Simulation summary

Task: estimate the GAM result for Fr2Ag3I2Br3 (space group C2/m, monoclinic).
Answer: effective mass of electrons 0.27 m_e

Q: What does HSE06 give for ordered SrCdSi0.5Ge0.5 (space group P4mm, tetragonal)?
A: The compression modulus is 46 GPa.

Q: What does PBEsol+SOC give for La6CoO12 (space group R-3)?
A: The net magnetic moment μ is 0.16 μB per atom.

Q: What does PBEsol give for RuNiPt2 (space group Fm-3m, cubic)?
A: The calculated band gap is 0.00 eV.

Task: estimate the LAK result for CaOsRuO6 (space group P312, trigonal).
Answer: net magnetic moment μ 0.00 μB per atom

Task: estimate the HSE06+BSE result for GeSi4C5 (space group P3m1) (on the lattice of SnSi4C5).
Answer: RI at 589 nm (incl. excitons) 2.740

Task: estimate the OFR2 result for IrRhZnAl (space group F-43m, cubic).
Answer: E_f -0.70 eV per atom

Task: estimate the WC result for ScIn2BN4 (space group C2/m, monoclinic).
Answer: calculated direct band gap 0.387 eV

Q: What does HSE06 give for CaGeTe2 (space group R-3m, rhombohedral)?
A: The calculated band gap is 2.09 eV.

Q: What does GFN1-xTB (tight binding) give for hexagonal close-packed ruthenium (uniaxial strain ∥ [11-20]: +3%)?
A: The E_strained − E_unstrained is 13.60 meV/atom and the applied uniaxial stress (σ > 0 for tension) is 9.223 GPa.

Q: What does r²SCAN give for SrYScTe4 (space group P2/m, monoclinic) (+2.4% biaxial strain in (001), no Poisson relaxation)?
A: The lowest Γ-point phonon frequency excluding acoustic modes (imaginary reported as negative) is 49.68 cm⁻¹.

Q: What does PBEsol give for MgAgCl3 (space group P-31m, trigonal)?
A: The lowest Γ-point phonon frequency excluding acoustic modes (imaginary reported as negative) is 33.45 cm⁻¹, the average electronic part of the relative permittivity is 3.560, the n∞ (orientational average) is 1.887 and the optical anisotropy Δn (ne − no) is -0.074.

Task: estimate the GAM result for Ca2LaTaO6 (space group R-3, rhombohedral).
Answer: directional harmonic mean hole mass ⟨1/mh*⟩⁻¹ 3.182 m_e

Q: What does r²SCAN give for In3AlNAs3 (space group Cm, monoclinic)?
A: The N-site bond length averaged over the 4 nearest neighbours is 2.205 Å.

Q: What does r²SCAN give for YSc2In3Te6 (space group C2/m)?
A: The V/N is 32.0 Å³ per atom.

Task: estimate the rMS-RPBEl result for ordered Mg0.25Cd0.25Zn0.5S (space group I-42m, tetragonal).
Answer: V/N 22.3 Å³ per atom

Task: estimate the PBEsol result for B11 TiCu.
Answer: calculated band gap 0.00 eV

Q: What does r²SCAN give for TiAu2 (space group I4/mmm, tetragonal)?
A: The E_f is -0.48 eV per atom.

Task: estimate the HSE06 result for indium niobate (InNbO4) (space group P2/c, monoclinic) (4 GPa).
Answer: longest center-to-vertex distance in the O coordination polyhedron 2.135 Å and dilatation ΔV/V -2.028 %

Task: estimate the HSE06 result for cesium silver bismuth chloride double perovskite.
Answer: calculated band gap 2.82 eV
Measurements on it find a band gap of 2.77 eV (cubic double perovskite, powder, optical absorption).

Q: What does PBEsol give for Mg2ZrO4 (space group Imma)?
A: The V/N is 11.8 Å³ per atom.

Q: What does r²SCAN give for PNSe (space group P32, trigonal)?
A: The crystallographic density Dx is 3.674 g/cm3, the average distance from each atom to its closest neighbor is 1.805 Å, the a is 5.603 Å, the c is 6.183 Å and the Se-site bond length averaged over the 2 nearest neighbours is 2.285 Å.

Task: estimate the HSE06 result for ferroelectric lithium niobate.
Answer: calculated direct band gap 5.156 eV and energy relative to the P4mm phase -62.85 meV/atom
In experiments on it, the smallest direct gap is 4.3 eV (single crystal, 298 K, direct transition).

Task: estimate the HSE06 result for Cu2Co2PtNi (space group P4/mmm, tetragonal) ((001) biaxial strain, ε = +1%) (remark: doubtful).
Answer: lowest Γ-point phonon frequency excluding acoustic modes (imaginary reported as negative) -186.4 cm⁻¹

Task: estimate the r²SCAN result for Ba2GaTe4 (space group P21/m, monoclinic).
Answer: average nearest-neighbor distance around Ga (CN = 4) 2.632 Å

Q: What does PET-OMAD-S (machine-learned potential) give for ZrNbV4 (space group F-43m, cubic) (under uniaxial strain of +1% in the [111] direction, other dimensions fixed) (remark: without LO-TO splitting)?
A: The highest Γ-point phonon frequency is 312 cm⁻¹.

Q: What does r²SCAN give for KF2 (space group R-3m)?
A: The V/N is 21.0 Å³ per atom.

Q: What does PBEsol give for LaNiBi2 (space group P4/nmm, tetragonal) (remark: without LO-TO splitting)?
A: The highest Γ-point phonon frequency is 162 cm⁻¹.

Task: estimate the r²SCAN result for TaWRu4Ag2 (space group C2/m, monoclinic).
Answer: Ag-site bond length averaged over the 12 nearest neighbours 2.763 Å

Q: What does optB86b-vdW give for Zr3Zn2Sn (space group P4/mmm, tetragonal)?
A: The DOS within ~0.4 eV of EF is 0.789 states/eV per atom.

Task: estimate the PBEsol result for LaSc2InN4 (space group I4/mmm, tetragonal) (in the YSc2InN4 lattice).
Answer: DOS within ~0.2 eV of EF 0.225 states/eV per atom

Q: What does GW (G0W0 from HSE06) give for NaLiTeO4 (space group I-4, tetragonal)?
A: The calculated band gap is 6.88 eV.